First-principles data

[revTPSS] ordered Hg0.5Cd0.5BaO2 (P4/mmm): density of states within about 0.2 eV of the Fermi energy = 0.153 states/eV per atom
[PET-MAD-S 1.6+D3(BJ) (machine-learned potential)] K2NbO6Sb (P4/mmm), under 20 GPa: mean atomic volume = 11 A^3/atom
[r2SCAN] Pb3Sn (C2/m): mean atomic volume = 30 A^3/atom
[PBE] InKP2Te7 (C2): density of states within about 0.4 eV of the Fermi energy = 0.350 states/eV per atom
[RPBE] Ga2LaO6Sc (P4/mmm), constrained to the LaYGa2O6 lattice: calculated lowest direct band-gap energy E_dir = 2.298 eV
[PBE0@PBE] ordered PdTe0.5Se0.5S, 2D sheet (remark: doubtful): valence band maximum below the vacuum level = 6.3 eV
[PBEsol] Ge5Si4Zr (I-4m2): mean atomic volume = 23 A^3/atom
[r2SCAN+SOC] N2NbZr (P-6m2) (remark: doubtful): average Fermi velocity = 4.225 10⁵ m/s
[PBE] ordered Sc0.75Ga0.25N (Pm-3m), constrained to the Sc3InN4 lattice: bulk modulus B = 146 GPa
[PET-OMAD-S+D3(BJ) (machine-learned potential)] cadmium dichloride (R-3m): mean atomic volume = 23 A^3/atom [expt.: volume 24.94 Å³/atom (diffraction)]
[PET-OMat-S (machine-learned potential)] tin difluoride (P4_12_12), starting from the P41212 structure: mean atomic volume = 19 A^3/atom [expt.: SnF2 (P212121): volume 18.11 Å³/atom (diffraction)]
[vdW-DF-C09] rutile iridium(IV) oxide, +0.75% isotropic strain within the (001) plane: minimum optical phonon frequency ω_min at the Γ point (imaginary modes negative) = 156.5 cm^-1
[mBJ] rutile germanium(IV) oxide (P4_2/mnm): calculated electronic band gap = 3.1 eV [expt.: band gap 4.68 eV (rutile, 10 K, optical absorption)]
[PBE] HfSTe, 2D sheet, biaxial in-plane strain ε = +1%: minimum optical phonon frequency ω_min at the Γ point (imaginary modes negative) = 84.59 cm^-1
[PBEsol] cubic zinc monosulfide, (001) plane strained biaxially by +2%, remaining dimensions unchanged: static relative permittivity = 10 [expt.: unstrained ZnS (sphalerite, F-43m): static permittivity 8.3 (mineral)]
[PBE] Pd4ScZr (F-43m): mean atomic volume = 18 A^3/atom